crystal	symmetry	system	method	remark	result	measured
Pt2S3Se	-	2D sheet	GFN1-xTB (tight binding)	-	highest Γ-point phonon frequency of the simulation cell 313.4 cm⁻¹	-
C3GeSi4	P63mc	neutral vacant silicon site (site 1 of 2), periodic cell with 32 atoms	hybrid DFT (HSE06)	doubtful: the moment doesn't fit the electron count, so bands are partly filled on this k-mesh	calculated HOMO-LUMO gap 0.000 eV; net spin magnetisation per cell 1 μ_B; max. atomic spin moment m_s 0.319 μ_B	-
C2NbV	P-6m2	boron dopant on a carbon site, site fraction 1/18	DFT (PBEsol)	-	substitution energy E_sub -0.03 eV	-
SnO2 (tin(IV) oxide)	R32	-	DFT (PBE)	-	volume 26.8 Å³ per atom	SnO2 (P42/mnm): volume = 11.91 Å³/atom (diffraction)
NbWO4	Cmmm	(010) surface, 14.2 Å film	DFT (PBE)	-	mean density of states in a window of roughly ±0.2 eV centred on E_F 0.487 states/eV per atom	-
CoMoTa2	Fm-3m	-	DFT (LDA)	-	mean density of states in a window of roughly ±0.2 eV centred on E_F 0.868 states/eV per atom; mean Fermi velocity ⟨v_F⟩ 3.038 10⁵ m/s; electron spin polarization in an energy window around E_F 25.72 %; max. atomic spin moment m_s 0.769 μ_B	-
HfN4Zr3	Pm-3m	sulfur dopant on a nitrogen site (next to 6 Zr), site fraction 1/32	LAK	-	mean density of states in a window of roughly ±0.4 eV centred on E_F 0.301 states/eV per atom	-
InAlPSb	R3m	Be substituting for Al, 25% Be	RPBE	-	calculated HOMO-LUMO gap 0.000 eV; calculated largest energy gap near the Fermi level 0.321 eV	-